Calculations on MoVW₂ (F4̄3m, cubic) with HSEsol yield a calculated bandgap energy of 0.00 eV.

Calculations on Ca₃CdO₄ (Pm3̄m, cubic) with vdW-DF3-opt1 yield an average volume per atom of 13.4 A^3/atom.

With BEEF-vdW, we obtain for LaYH4 (P4/mmm) (1 + 1 superlattice) a ρ0λ along c of 17.97 10⁻¹⁶ Ω m².

Calculations on NbSSe₃W (P3m1, trigonal) (+1.6% biaxial strain parallel to (0001)) with r2SCAN+D3(BJ) (remark: without LO-TO splitting) yield a highest phonon wavenumber at q = 0 (without LO–TO splitting) of 374 1/cm.

Calculations on Pb2ZnSeS2 (C2/c) with AM05 (remark: doubtful) yield a CBM effective mass of 0.26 m₀.

Calculations on Cu2IrZn (P4/mmm) with DFT (PBEsol) yield a lowest zone-center optical phonon frequency (negative if imaginary) of 139.9 1/cm.

With PET-MAD-S 1.6 (machine-learned potential), we obtain for fluorite-type Al₂Au an average volume per atom of 18.3 A^3/atom. In the lab, it shows a volume of 18.00 Å³/atom (diffraction).

Calculations on chalcopyrite CuInS₂ (I4̄2d, tetragonal) (-3% biaxial strain parallel to (001)) with PET-MAD-S 1.6 (machine-learned potential) yield a lattice thermal conductivity at room temperature, averaged over x, y and z of 6.621 W/m·K, a lattice contribution to the thermal conductivity normal to the c axis at room temperature of 6.012 W/m·K, a c-axis phonon thermal conductivity κph at room temperature of 7.839 W/m·K and an orientation-averaged phonon thermal conductivity at room temperature for isotopically pure material of 6.643 W/m·K. When unstrained CuInS2 (chalcopyrite, I-42d) is measured, the thermal conductivity is 0.037 W/(cm K).

Calculations on Au₂Ni₃Y (P6/mmm, hexagonal) with MACE-MPA-0 (machine-learned potential) yield a G_VRH of 59.93 GPa, an isotropic Young's modulus in the Voigt–Reuss–Hill (VRH) scheme of 157.1 GPa, a single-crystal elastic constant C11 of 220.5 GPa, a single-crystal elastic constant C12 of 100.2 GPa, a single-crystal elastic constant C13 of 86.63 GPa and a single-crystal elastic constant C33 of 259.5 GPa.

With r2SCAN meta-GGA, we obtain for In2GaN3 (P3m1) (remark: without LO-TO splitting) a highest phonon wavenumber at q = 0 (without LO–TO splitting) of 672 1/cm.

With r2SCAN meta-GGA, we obtain for Hf₃Mo (Immm, orthorhombic) a density ρ of 12.86 g/cc, a mean NN distance of 2.793 Å, a lattice constant a of 3.395 Å, a lattice constant b of 4.860 Å, a c-axis length of 9.885 Å and an average distance from the Hf site to its 14 nearest neighbors of 3.200 Å.

Calculations on Al3P2N (P-4m2) with TASK yield a CBM effective mass of 0.35 m₀.